DFT results

orthorhombic GeSc2Se2Te2 in Imm2, uniaxial [001] strain of -2.4% / DFT (PBE) / average volume per atom: 26 Å3/atom
orthorhombic CGePb2 in Pmn2_1 / r2SCAN meta-GGA / average volume per atom: 25 Å3/atom
orthorhombic MoNbO5 in Amm2, (001) in-plane biaxial strain of -0.75% / DFT (PBEsol) / average volume per atom: 13 Å3/atom
Pb2Si4CGe5 in P3m1, at 3 GPa / rVV10 / average volume per atom: 21 Å3/atom
orthorhombic TiW in Cmmm, uniaxial [001] strain of +1.2% / DFT (PBE) / average volume per atom: 16 Å3/atom
NaLiClI in P4/mmm / PET-MAD-S 1.6 (machine-learned potential) / average volume per atom: 25 Å3/atom
antifluorite Na2O / DFT-LDA / average volume per atom: 13 Å3/atom [experimental value: volume = 14.25 Å³/atom (diffraction)]
tetragonal HgPbSTe in P4/mmm, at 1.5 GPa / PET-OMat-S (machine-learned potential) / average volume per atom: 28 Å3/atom
2H-SZn, uniaxial [11-20] strain of +2.4% / DFT-LDA / average volume per atom: 19 Å3/atom [experimental value: unstrained SZn (P63mc): volume = 19.81 Å³/atom (diffraction)]
rhombohedral Fe4GeSi3 in R3, (0001) in-plane biaxial strain of -2% / DFT (PBE) / average volume per atom: 11 Å3/atom
trigonal GaIn2P3 in P3m1, uniaxial [0001] strain of +0.75% / GFN1-xTB (tight binding) / average volume per atom: 25 Å3/atom
zinc-blende HgSe, (001) in-plane biaxial strain of -0.75% / r2SCAN+SOC / average volume per atom: 29 Å3/atom [experimental value: unstrained HgSe (F-43m): volume = 27.98 Å³/atom (diffraction)]